Calculated properties

Sr2CuO3 in #71, neutral point defect Sr_Cu, periodic cell with 30 atoms by PBE => mean outward displacement of first-shell atoms from the defect site 0.195 Å, maximum host-atom displacement 0.254 Å
ZrSnSSe3 in #8 by PET-MAD-S 1.6+D3(BJ) (machine-learned potential) => mean atomic volume 25.4 Å³/atom
Ge2PbC3, point defect In_Ge (4-fold site) in a sheet, +1.2% in-plane biaxial strain, 25% In doping by PBEsol => density of states within about 0.4 eV of the Fermi energy 0.245 states/eV per atom
CrCoCu in #44, (100) facet, slab thickness = 6.2 Å by optB88-vdW (remark: doubtful: it includes the strain energy of another functional's geometry) => E_surf 2.93 J m⁻²
InVO4 in #88 by PBEsol => formation energy -2.08 eV atom⁻¹
anatase HfO2, (001) facet, slab thickness = 10.5 Å by PBE => electron affinity (EA) 2.26 eV; vs measured: HfO2 (phase not stated): electron affinity 2.5 eV
wurtzite CdSe, (10-10) facet, slab thickness = 11.2 Å by PBE+D3(BJ) => IP 5.66 eV; vs measured: CdSe (P63mc): ionisation energy 6.62 eV (photoemission)
beta-MoSi2 in #180 by PBEsol => mean atomic volume 13.2 Å³/atom; vs measured: MoSi2 (I4/mmm): volume 13.42 Å³/atom (diffraction)
Mo2S3Se in #156, neutral point defect V_S (site 2 of 3), periodic cell with 24 atoms by PBE+D3(BJ) => mean outward displacement of first-shell atoms from the defect site -0.029 Å, maximum host-atom displacement 0.036 Å
HfWO4 in P21/c, (001) surface, 10.2 Å film by LDA => avg. NN distance rNN 1.925 Å, film thickness measured between the outermost atomic centers 9.190 Å, minimum distance between any two atoms 1.783 Å
GeSb2SeTe3 in R3m, sheet, 2 layers by rev-vdW-DF2 (remark: doubtful) => WF 4.30 eV
NaCl-type NaBr, neutral point defect V_Na, 32-atom simulation cell, Na-rich chemical potentials by PBE => energy of formation 4.29 eV
tetragonal rutile VO2, (100) facet, slab thickness = 9.1 Å by PBEsol => WF 5.71 eV; vs measured: VO2 (P21/c): work function 4.81 eV
BaSrLa2Cu2B2O10 in P4 by r2SCAN => mean atomic volume 12.8 Å³/atom
PdNiGe2 in Pmn21 by PBE => mean atomic volume 15.2 Å³/atom
alpha′-Ag3In in #221 by PET-OMat-S (machine-learned potential) => formation energy -0.05 eV atom⁻¹
D019 WCo3 in P63/mmc, (0001) surface, 8.2 Å film by AM05 (remark: doubtful: it includes the strain energy of another functional's geometry) => E_surf 3.42 J m⁻²
InAlP2 in #156, (11-20) facet, slab thickness = 8.0 Å by PBE => electron affinity (EA) 3.82 eV
CaMg2Sb2 in #164, (0001) facet, slab thickness = 14.9 Å by PBEsol => theoretical direct band gap 1.640 eV
Hf2CN in #166 by LAK => density of states within about 0.4 eV of the Fermi energy 0.210 states/eV per atom
Al5PAs3Sb in R3m, (11-20) surface, 4.0 Å film by LDA => E_surf 0.69 J m⁻²
B2 IrAl in Pm-3m by PBEsol => unit cell dimension a 2.991 Å; vs measured: a = 2.985 Å (B2)
L12 Pd3Fe, (111) facet, slab thickness = 11.0 Å by r2SCAN (remark: doubtful: it includes the strain energy of another functional's geometry) => E_surf 1.61 J m⁻²
Ga3AlN2P2 in #156, point defect C_N (next to 1 Al and 3 Ga), 1 out of 8 by PBEsol => unit cell dimension a 3.474 Å, lattice parameter c 11.80 Å, average distance from the dopant site to its 4 nearest neighbors 2.009 Å, change in average atomic volume -0.329 %